[MACE-MPA-0 (machine-learned potential)] HCdOCl (P63mc): average volume per atom = 16.1 Å^3/atom; vs measured: volume = 14.87 Å³/atom (diffraction)
[r2SCAN meta-GGA] Ga2GeSiO7 (Cm): average volume per atom = 11.0 Å^3/atom
[DFT (PBEsol)] In2Si2O7 (C2/m), (110) surface, 10.4 Å film: average distance from each atom to its closest neighbor = 1.727 Å, separation of the film's two opposite outermost atomic planes = 9.533 Å, shortest interatomic contact = 1.624 Å
[DFT-LDA] Ta3W3Al2 (R32) (remark: doubtful): density of electronic states g(E) within roughly 0.4 eV on either side of the Fermi level = 0.744 states/eV per atom
[r²SCAN+D3(BJ)] copper indium scandium oxide (Cu2InScO4) (P-3m1), (11-20) surface, 6.5 Å film: calculated VBM–CBM gap = 0.84 eV
[HSE06+D3(BJ)-ATM] CdZnO2 (Pmm2), neutral Cd vacancy, under +1% of biaxial strain in the (100) plane (on the ordered crystal's own axes), 32-atom cell: calculated largest energy gap near the Fermi level = 0.754 eV, calculated energy separation between the highest filled and lowest empty states = 0.207 eV, net spin magnetization integrated over the cell = 2 μ_B, largest local spin magnetic moment μ_spin = 0.404 μ_B
[revPBE] YCI, Br-on-I substitution in a sheet, 1 in 8: workfunction = 4.32 eV
[DFT (PBEsol)] Pb3SnI8, sheet: unit-cell edge length a = 4.519 Å, b-axis length = 15.65 Å, average distance from each atom to its closest neighbor = 3.195 Å, thickness between the outermost atoms = 3.740 Å, mean Sn–neighbor distance (6 nearest neighbors) = 3.170 Å
[r²SCAN+D3(BJ)] YCl (R-3m): unit-cell edge length a = 3.733 Å, c-axis length = 27.80 Å, theoretical density = 3.692 g/cm3, average distance from each atom to its closest neighbor = 2.761 Å, average layer-to-layer distance = 9.266 Å
[r2SCAN meta-GGA] indium aluminum antimonide (In2AlSb3) (I-4m2), (100) surface, 6.9 Å film: ionization potential (IP) = 4.88 eV
[PBE0@PBE] magnesium zinc oxide (MgZnO2) (Cm), (010) surface, 4.9 Å film: calculated VBM–CBM gap = 4.65 eV; vs measured: Mg0.5Zn0.5O (alloy): band gap = 4.5 eV (film)
[HSE06@PBE] As2SSe2 (Cm): calculated VBM–CBM gap = 1.17 eV; vs measured: As2SSe2 (amorphous): optical gap = 1.62 eV (298 K, photon energy where absorption coefficient is about 8 cm-1, optical transmission)
[DFT-LDA] ThCr2Si2-type LaPd2As2 (100), 10.6 Å film: density of electronic states g(E) within roughly 0.2 eV on either side of the Fermi level = 0.389 states/eV per atom
[DFT-LDA] α-Ge3N4, S-on-N substitution (site 3 of 4), 1 in 16 (remark: doubtful: it includes the strain energy of another functional's geometry): energy of substitution = 3.38 eV
[r2SCAN meta-GGA] In5GaAl4As2Sb8 (C2): hole effective mass mh* harmonically averaged over directions = 0.108 m0, enthalpy of mixing ΔH_mix from the Imm2 end members Ga3Al2AsSb4 and In3Al2AsSb4 = 4.784 meV atom⁻¹
[rev-vdW-DF2] MnFeP2S6 (C2): unit-cell edge length a = 5.905 Å, b-axis length = 10.22 Å, c-axis length = 6.599 Å, theoretical density = 3.194 g/cm3, average distance from each atom to its closest neighbor = 2.140 Å, ∠(a, c) of the conventional cell = 107.5 °
[PET-OMat-S (machine-learned potential)] α-quartz BeF2 (0001) (P3121), 12.2 Å film: specific surface energy = 0.84 J m-2
[r2SCAN meta-GGA] 1T-HfS2 (P-3m1) (remark: doubtful: it includes the strain energy of another functional's geometry): E_f = -1.83 eV per atom
[DFT (PBE)] In3AsSb2 (Imm2), (010) surface, 20.7 Å film: ionization potential (IP) = 4.55 eV
[r2SCAN meta-GGA] 1T-TiSe2 (P-3m1) (remark: doubtful: it includes the strain energy of another functional's geometry): E_f = -1.27 eV per atom
[DFT (PBEsol)] CuBS2 (I-42d), (110) surface, 7.0 Å film: specific surface energy = 0.43 J m-2
[revTPSS] gallium aluminum nitride (GaAlN2) (P3m1), Ge-on-Al substitution (site 2 of 2), 1 in 8: calculated largest energy gap near the Fermi level = 2.208 eV, calculated energy separation between the highest filled and lowest empty states = 0.000 eV
[DFT-LDA] zinc-blende GaP (110), 3.8 Å film (remark: doubtful: it includes the strain energy of another functional's geometry): specific surface energy = 0.81 J m-2; vs measured: surface energy = 1.9 J/m² (zinc-blende, (110) face)
[DFT (PBEsol)] chalcopyrite CuGaS2, neutral missing Cu atom, 32-atom cell, from the pure elements: formation energy E_f = 0.87 eV